Compound  Space group  System  experiment  Functional  Remark  Highest phonon wavenumber at q = 0 (without LO–TO splitting) [cm^-1]
beta-indium(II) selenide  -  +1% uniaxial deformation along [1-100]  unstrained InSe (P63/mmc): highest zone-centre phonon = 227 cm⁻¹ (micro-Raman at room temperature)  PET-OMat-S+D3(BJ) (machine-learned potential)  without LO-TO splitting  220
PbHg2MgTe4  I-4  -  -  r2SCAN meta-GGA  without LO-TO splitting  228
In2AlGaP2Sb2  Cm  -2.4% biaxial strain in the (010) plane, other dimensions held  -  HSE06 hybrid DFT  without LO-TO splitting  396
ScCuO2  P-421m  -  -  r2SCAN+D3(BJ)  without LO-TO splitting  542
CoFe2  No. 139  under 16 GPa  -  MACE-MPA-0 (machine-learned potential)  without LO-TO splitting  288
AlAs2In3Sb2  No. 35  -0.5% uniaxial deformation along [010]  -  DFT (PBEsol)  without LO-TO splitting  307
AsGaNa  No. 12  -  -  HSE06 hybrid DFT  without LO-TO splitting  266
Bi2S2Te  No. 139  -  -  r2SCAN meta-GGA  without LO-TO splitting  293
AlH3K3Sb3Sc2  No. 146  -  -  r2SCAN meta-GGA  without LO-TO splitting  1597
Al3BaZn  No. 107  -  -  HISS  without LO-TO splitting  311
AgZn2InO4  I-42m  -  -  PET-MAD-S 1.6 (machine-learned potential)  without LO-TO splitting  578
BaRuAs  P4/nmm  +1% biaxial strain in the (001) plane  -  r2SCAN meta-GGA  without LO-TO splitting  259
Hf4Nb3  No. 139  -  -  HSE06 hybrid DFT  without LO-TO splitting  177
Cu2NbTa3W2  No. 25  -  -  DFT (PBEsol)  without LO-TO splitting  227
Ir2NbRh  No. 123  fixed NbRhCo2 cell  -  r2SCAN meta-GGA  without LO-TO splitting  288
CaCu  No. 63  fixed CaAu cell  -  SevenNet-l3i5 (machine-learned potential)  without LO-TO splitting  146
Be4Hg2S3Se3  No. 156  -  -  r2SCAN meta-GGA  without LO-TO splitting  645
Hf3Se8W  No. 187  fixed WHf3S8 cell  -  r2SCAN+rVV10  without LO-TO splitting  283
FeGa2Mn  No. 225  -  -  DFT (PBEsol)  without LO-TO splitting  263
FeOZr3  No. 221  -  -  PET-OMat-S (machine-learned potential)  not the ground state; without LO-TO splitting  501
Mo2NbTi  No. 225  -  -  DFT-LDA  without LO-TO splitting  279
GeSi4Sn3  No. 25  under 0.5 GPa  -  r2SCAN meta-GGA  without LO-TO splitting  434
Br6K2Th  No. 162  +1% uniaxial deformation along [11-20]  -  rVV10  without LO-TO splitting  170
Mg2S3TeZn2  No. 160  (0001)-plane biaxial strain: +0.75%  -  r2SCAN meta-GGA  without LO-TO splitting  393